First-principles data

Within DFT (LDA), CoOsSb4 in P2/m is found to have a V/N of 20.1 Å³ per atom.

MgGeN2 in P3m1 was studied in DFT (PBEsol), where its V/N equals 12.0 Å³ per atom.

Nb2Ta2PN3 in C2 was studied in DFT (PBEsol), where its V/N equals 11.9 Å³ per atom.

Within DFT (LDA), SnGeO2 in P4mm is found to have a V/N of 14.9 Å³ per atom.

zinc-blende SiGe in F-43m was studied in PET-MAD-S 1.6 (machine-learned potential), where its V/N equals 21.4 Å³ per atom.

hcp zinc was studied in MACE-MPA-0 (machine-learned potential), where its V/N equals 15.2 Å³ per atom. In the lab, it shows a volume of 15.21 Å³/atom (diffraction).

Bi4SSeTe4 in C2/m was studied in PET-OMAD-S+D3(BJ) (machine-learned potential), where its V/N equals 29.3 Å³ per atom.

Within DFT (PBE), vacancy-ordered double perovskite rubidium hexaiodoplatinate is found to have a V/N of 43.3 Å³ per atom. Experiment gives it a volume of 39.20 Å³/atom (diffraction).